DFT (r2SCAN) gives Cd3SeTe2 in Imm2, no. 44 (+0.75% biaxial strain in the (010) plane) an a of 4.578 Å, a lattice parameter b of 13.53 Å, a cell length c of 6.448 Å, a calculated density of 5.582 g/cc, a nearest-neighbor distance averaged over all atoms of 2.730 Å and a smallest first-neighbour distance of selenium of 2.668 Å.

GW (G0W0 from PBE) predicts that SnPb3O4 in I4mm has a calculated Eg of 1.33 eV.

DFT-PBE predicts that bismuth selenochloride in Pnma, no. 62 (+2.25% shear strain between [010] and [001]) has an average electron effective mass of 0.33 m₀.

HSEsol gives Sn2HfSiO8 in Cmm2, no. 35 a calculated lowest direct bandgap of 3.680 eV.

DFT-PBE predicts that InNbO4 in Cmmm (+3.6% biaxial strain in the (010) plane) has a calculated Eg of 1.86 eV.

DFT-PBE predicts that α-AlF3 in R-3c has a total (electronic + ionic) dielectric constant of 5.0. Measurements on it find a static permittivity of 6.

PBE+D3(BJ) gives Tl2SbBi in P4/mmm, no. 123 a calculated density of 10.34 g/cc, a nearest-neighbor distance averaged over all atoms of 3.327 Å, an a of 4.706 Å, a cell length c of 5.363 Å and an avg. NN distance at the Tl site (12 neighbors) of 3.487 Å.

PET-OMat-S (machine-learned potential) gives IrNiGe2 in Pmn2_1, no. 31 a shear modulus (VRH average) of 62.63 GPa and a polycrystalline Young's modulus (Hill) of 164.2 GPa.

optB88-vdW gives ZrSiTe in P4/nmm a second-order elastic constant C33 of 40.33 GPa, a second-order elastic constant C44 of 27.32 GPa, a νH of 0.193, a speed of sound (longitudinal, polycrystalline) of 4.158 km/s, a transverse acoustic velocity vT in polycrystalline form of 2.565 km/s and an elastic Debye temperature θD of 295.4 K.

DFT-PBEsol gives ScGaN2 in P4/mmm, no. 123 (+1.6% uniaxial strain along [110], other dimensions held) an E_strained − E_unstrained of 2.872 meV/atom and a uniaxial stress (+ tensile, − compressive) of 5.289 GPa.

DFT-PBEsol predicts that spinel MnIn2O4 has an enthalpy of formation of -1.52 eV atom⁻¹.

DFT-PBEsol predicts that BaCaZr2O6 in P4/mmm, no. 123 has an average volume per atom of 14.1 Å³/atom.

GW (G0W0 from LDA) predicts that MoSeTe in P-3m1, no. 164 (-1.2% biaxial strain in the (0001) plane) (remark: doubtful) has a calculated Eg of 0.69 eV.

vdW-DF-cx predicts that Hf3S4Se2 in P-3m1, no. 164 (P-3m1 order with 33% unlike pairs) (remark: doubtful: it includes the strain energy of another functional's geometry) has an E − E(P-3m1 order, 17% unlike pairs) of -3.249 meV/atom.

PBE+D3(BJ) gives AlB3N4 in R3m, no. 160 a calculated Eg of 2.94 eV.

DFT-PBE gives VCo2Ni13Ga4 in P4/mmm, no. 123 an enthalpy of formation of -0.26 eV atom⁻¹.

DFT (r2SCAN) predicts that Sr2ZrSnO6 in P4/mcc (remark: doubtful) has a direction-averaged hole mass mh (harmonic mean) of 2.279 m₀.

SevenNet-0 (machine-learned potential) gives Ti4NbN5 in R-3m, no. 166 (+1.5% uniaxial strain along [0001]) an average volume per atom of 9.9 Å³/atom.

GW (G0W0 from PBEsol) predicts that ScGa2AlO6 in R3, no. 146 has a calculated lowest direct bandgap of 5.738 eV.

DFT-PBEsol predicts that InSnTe2 in P4/mmm, no. 123 (-1% biaxial strain in the (001) plane) has a lowest q = 0 optical phonon frequency ν_opt (minus sign if imaginary) of 31.56 cm⁻¹.

RPBE predicts that AuCrS2 in P-3m1, no. 164 has a highest spin magnetic moment among all atomic sites of 2.780 Bohr magnetons.

DFT-PBEsol predicts that LiCuHgI4 in P222, no. 16 has an average electron effective mass of 0.20 m₀.

DFT-PBEsol gives ScAlPAs in Pmn2_1, no. 31 (on the lattice of InAlPAs) (remark: without LO-TO splitting) a highest optical phonon frequency at Γ of 394 cm⁻¹.

DFT-PBEsol predicts that CdZn3S3Se in R3m (remark: without LO-TO splitting) has a highest optical phonon frequency at Γ of 307 cm⁻¹.

DFT-PBEsol gives Co3Ni2Si10 in C2/m, no. 12 an a of 11.90 Å, a lattice parameter b of 5.322 Å, a cell length c of 8.425 Å, a calculated density of 5.050 g/cc, a nearest-neighbor distance averaged over all atoms of 2.297 Å and a β angle of the conventional unit cell of 134.9 degrees.

rev-vdW-DF2 predicts that chromium sulfur bromide in Pmmn, no. 59 (-1.6% uniaxial strain along [001]) has an a of 3.529 Å, a lattice parameter b of 4.715 Å, a cell length c of 7.850 Å, a calculated density of 4.170 g/cc, a nearest-neighbor distance averaged over all atoms of 2.421 Å and a smallest first-neighbour distance of sulfur of 2.380 Å. In experiments on CrSBr (FeOCl-type layered, Pmmn), a = 3.5, b = 4.78 Å (powder, X-ray pair distribution function refinement, on the paper's own axes). In experiments on unstrained CrSBr (Pmmn), the density is 4.099 g/cm³ (single crystal, 294 K, X-ray density, single-crystal X-ray diffraction).

Stillinger-Weber (force field) predicts that CdZnTe2 in R3m, no. 160 has an average volume per atom of 31.0 Å³/atom.

MACE-MPA-0 (machine-learned potential) gives a nanosheet of CdNi2Br6 (-2% uniaxial strain in its plane, at right angles to a shortest lattice vector) an E_strained − E_unstrained of 1.752 meV/atom and a uniaxial stress (tension positive) of -0.662 N/m.

DFT (r2SCAN) predicts that Sr3HfTiO7 in I4mm, no. 107 (+1.2% biaxial strain in the (001) plane) has a strain perpendicular to the (001) plane of -0.701 %.

DFT (LDA) predicts that BiTe in Fm-3m (+1.5% biaxial strain in the (110) plane) has a density of states N(E) averaged over approximately EF ± 0.2 eV of 0.768 states/eV per atom, an E_strained − E_unstrained of 1.552 meV/atom and a ⟨σ∥⟩ (tension positive) of 0.744 GPa.

r2SCAN+rVV10 predicts that HfSnS3Se in P3m1, no. 156 (-1.2% uniaxial strain along [1-100]) has a calculated lowest direct bandgap of 1.852 eV.

hybrid DFT (HSE06) predicts that Ge7Si in P3m1, no. 156 (+1% biaxial strain in the (0001) plane) has a calculated Eg of 0.46 eV.